trigonal Ba5Ta4O15 (P-3m1) | DFT (LDA) (remark: of the electrons alone, at long wavelengths) | optical index n: 2.21 | optical anisotropy Δn: 0.111
cubic Bi4Si3O12 (I-43d) | revPBE (remark: of the electrons alone, at long wavelengths) | optical index n: 2.02 | optical anisotropy Δn: 0.000; vs observed: refractive index = 2.05 (at 589 nm)
orthorhombic BaTi4O9 (Pmmn) | PBE0 (remark: of the electrons alone, at long wavelengths) | optical index n: 2.17 | optical anisotropy Δn: 0.0514; vs observed: refractive index = 2.38 (orthorhombic, at 589 nm, least principal value)
CaGa2O4 (Pna21) | DFT (LDA) (remark: of the electrons alone, at long wavelengths) | optical index n: 1.89 | optical anisotropy Δn: 0.0483; vs observed: CaGa2O4 (phase not stated): refractive index = 1.751 (at 589 nm, least principal value)
columbite MgNb2O6 | DFT-HSE06 (remark: of the electrons alone, at long wavelengths) | optical index n: 2.06 | optical anisotropy Δn: 0.168
B3 AlP | DFT-PBEsol (remark: of the electrons alone, at long wavelengths) | optical index n: 2.88 | optical anisotropy Δn: 0.000; vs observed: refractive index = 3 (zincblende, 298 K)
tetragonal Sr2CuO2Cl2 (I4/mmm), on the r2SCAN+rVV10 structure | DFT-HSE06 (remark: on the structure from r²SCAN+rVV10, of the electrons alone, at long wavelengths) | optical index n: 1.94 | optical anisotropy Δn: 0.135
double perovskite Ca2InNbO6 | revPBE (remark: of the electrons alone, at long wavelengths) | optical index n: 2.19 | optical anisotropy Δn: 0.0296
ZrTe3O8 (Ia-3), on the r2SCAN+D4 structure | DFT-r2SCAN (remark: of the electrons alone, at long wavelengths) | optical index n: 2.11 | optical anisotropy Δn: 0.000
perovskite BaZrS3 (Pnma) | DFT-PBEsol (remark: of the electrons alone, at long wavelengths) | optical index n: 3.19 | optical anisotropy Δn: 0.0441
monoclinic La2Ti2O7 (P2_1) | r2SCAN+D3 (remark: of the electrons alone, at long wavelengths) | optical index n: 2.28 | optical anisotropy Δn: 0.108
Bi2MoO6 (P21/c) | DFT-PBE (remark: of the electrons alone, at long wavelengths) | optical index n: 2.32 | optical anisotropy Δn: 0.0298
cubic NaBrO3 (P2_13) | PBE+D3 (remark: of the electrons alone, at long wavelengths) | optical index n: 1.68 | optical anisotropy Δn: 0.000; vs observed: refractive index = 1.661 (cubic, at 347.15 nm)
rock-salt KBr, on the r2SCAN+rVV10 structure | DFT-HSE06 (remark: on the structure from r²SCAN+rVV10, of the electrons alone, at long wavelengths) | optical index n: 1.57 | optical anisotropy Δn: 0.000; vs observed: refractive index = 1.56 (at 632 nm)
Ba3NiTa2O9 (P-3m1) | RPBE (remark: of the electrons alone, at long wavelengths) | optical index n: 2.30 | optical anisotropy Δn: 0.0111
tetragonal BaNd2ZnO5 (I4/mcm), on the r2SCAN+D4 structure | DFT-r2SCAN (remark: of the electrons alone, at long wavelengths) | optical index n: 2.11 | optical anisotropy Δn: 0.0216